| Crystal | Symmetry | Case | Method | Remark | Result | measured |
|---|---|---|---|---|---|---|
| Ga2AsSb | P-4m2 | - | DFT-PBE | doubtful | elastic stiffness coefficient c44 38.62 GPa; Poisson's ratio (Hill) 0.275; empirical Vickers hardness estimate 4.132 GPa; longitudinal acoustic velocity (polycrystalline average) 4.117 km s⁻¹; polycrystalline transverse sound velocity 2.294 km s⁻¹; θD^el 254.0 K | - |
| cubic IrMn3N | Pm-3m, No. 221 | - | DFT-PBE | doubtful | calculated VBM–CBM gap 0.00 eV | - |
| trigonal Zn2SSe | P3m1, No. 156 | +2% biaxial strain in the (0001) plane | DFT (LDA) | - | volume 21.1 A^3/atom | - |
| monoclinic HfTiS4 | Pc, No. 7 | - | DFT-HSE06 | - | calculated minimum direct band gap 1.496 eV | - |
| rhombohedral In2AlGaS6 | R3, No. 146 | - | MACE-MPA-0 (machine-learned potential) | - | shear modulus (VRH average) 17.10 GPa; Young's modulus (Voigt–Reuss–Hill average) 47.52 GPa; elastic stiffness coefficient c11 118.9 GPa; elastic stiffness coefficient c12 71.31 GPa; elastic stiffness coefficient c13 39.51 GPa; elastic stiffness coefficient c33 111.8 GPa | - |
| WMoO6 | P4/mmm | at 12 GPa | SCAN | - | calculated VBM–CBM gap 0.23 eV | - |
| tetragonal Sn2SSe | P4/mmm, No. 123 | - | DFT-r2SCAN | - | formation energy from the elements -0.40 eV/atom | - |
| orthorhombic SnSi3C2Ge2 | Pmm2, No. 25 | +2.4% biaxial strain in the (100) plane | PET-MAD-S 1.6 (machine-learned potential) | doubtful: it relaxed to a cell whose proportions differ from the given one's by over 8% | volume 16.9 A^3/atom | - |
| HAsS3 | R-3 | - | PBE+D3 | - | formation energy from the elements 0.21 eV/atom | - |
| orthorhombic NiCu3Al4 | Pmmm, No. 47 | - | DFT-PBEsol | - | B0 142 GPa | - |
| tetragonal SrZrO3 | I4/mcm | - | DFT (LDA) | - | calculated VBM–CBM gap 3.67 eV | - |
| TaWSe2Te2 | P-6m2 | -3% uniaxial strain along [1-100], other dimensions held | revTPSS | - | electronic density of states near the Fermi level (within about 0.2 eV) 0.547 states/eV per atom | - |
| cubic Hf4Co7Ge6 | Im-3m, No. 229 | at 5 GPa | PET-OMAD-S (machine-learned potential) | - | volume 13.3 A^3/atom | - |
| rhombohedral Sc3InN4 | R-3m, No. 166 | +2.4% uniaxial strain along [1-100] | DFT-PBE | - | calculated minimum direct band gap 1.599 eV | - |
| tetragonal InB5Al2N8 | I-4m2, No. 119 | - | DFT-PBE | - | me* 0.49 m_0 | - |
| tetragonal SbMnO3 | I4mm, No. 107 | - | r2SCAN+rVV10 | - | largest local magnetic moment (spin contribution) 3.516 μB | - |
| hexagonal KGaSiO4 | P63, No. 173 | - | DFT-PBEsol | - | cell length a 5.183 Å; lattice constant c 8.935 Å; theoretical density 3.210 g/cm³; average nearest-neighbor distance 1.843 Å | - |
| zinc-blende gallium phosphide | - | - | r2SCAN+D3(BJ) | - | volume 20.3 A^3/atom | volume 20.24 Å³/atom (diffraction) |
| Nb3WO8 | Cmmm | - | DFT (LDA) | doubtful: it includes the strain energy of another functional's geometry | formation energy from the elements -2.67 eV/atom | - |
| 2H-silicon carbide | - | started as wurtzite | DFT-HSE06 | - | calculated minimum direct band gap 5.046 eV | SiC (cubic, F-43m): smallest direct gap 6.0 eV (300 K) |
| monoclinic In4SiO8 | C2/m, No. 12 | at 4.5 GPa | SCAN | - | calculated minimum direct band gap 2.018 eV | - |
| triclinic CuMnO2 | P-1, No. 2 | at 2.5 GPa | LDA+U | - | largest local magnetic moment (spin contribution) 3.715 μB | CuMnO2 (triclinic low-temperature crednerite (C-1 setting), P-1) at ambient pressure: ordered moment 3.03 μB (for Mn, 4 K, neutron powder diffraction) |
| monoclinic ScZrCu2 | Pm, No. 6 | - | DFT-PBE | - | calculated VBM–CBM gap 0.00 eV | - |
| NiAs-type molybdenum mononitride | P63/mmc, No. 194 | -1% biaxial strain in the (0001) plane | DFT-PBEsol | - | cell length a 2.804 Å; lattice constant c 5.675 Å; theoretical density 9.447 g/cm³; average nearest-neighbor distance 2.153 Å; min. Mo–1NN distance 2.153 Å; longest center-to-vertex distance in the Mo coordination polyhedron 2.153 Å | unstrained MoN (phase not stated): density 9180 kg/m³ |
| orthorhombic BaSrZr2O6 | Cmcm, No. 63 | -0.8% biaxial strain in the (001) plane | DFT-PBE | - | me* 0.60 m_0 | - |
| Ge6SSe3Te2 | Cm | - | DFT-PBEsol | - | calculated minimum direct band gap 0.293 eV | - |
| SrCaSn2O6 | Fm-3m | - | DFT-r2SCAN | - | me* 0.23 m_0 | - |
| monoclinic Ga2SbBr | Cm, No. 8 | - | PET-OMAD-S+D3(BJ) (machine-learned potential) | without LO-TO splitting | top zone-centre optical mode 253 cm^-1 | - |
| trigonal InAl2P3 | P3m1, No. 156 | - | DFT-PBE | - | me* 0.36 m_0 | - |
| orthorhombic W2RuFe3 | Ama2, No. 40 | -1% biaxial strain in the (010) plane | DFT-PBEsol | - | cell length a 7.651 Å; lattice parameter b 8.218 Å; lattice constant c 4.710 Å; theoretical density 14.27 g/cm³; average nearest-neighbor distance 2.436 Å; min. W–1NN distance 2.695 Å | - |
| orthorhombic W2TaN3 | Immm, No. 71 | - | DFT-PBEsol | - | theoretical density 16.04 g/cm³; average nearest-neighbor distance 2.140 Å; cell length a 2.792 Å; lattice parameter b 4.278 Å; lattice constant c 10.24 Å; mean distance between the tantalum site and the 6 closest atoms 2.212 Å | - |
| tetragonal Al4P2AsSb | P-42m, No. 111 | -1.2% uniaxial strain along [110] | DFT-PBE | - | mean lateral strain ε_lat 0.294 % | - |